As measured, Hg2GeTe4 (I-4) has a thermal conductivity of 1 W/(m K) (polycrystal, 323 K, less the electrons' part). r²SCAN predicts that Hg2GeTe4 (I-4) (temperature: 300) has a lattice thermal conductivity along c at 300 K by the Boltzmann equation in r2SCAN of 0.81 W/(m K).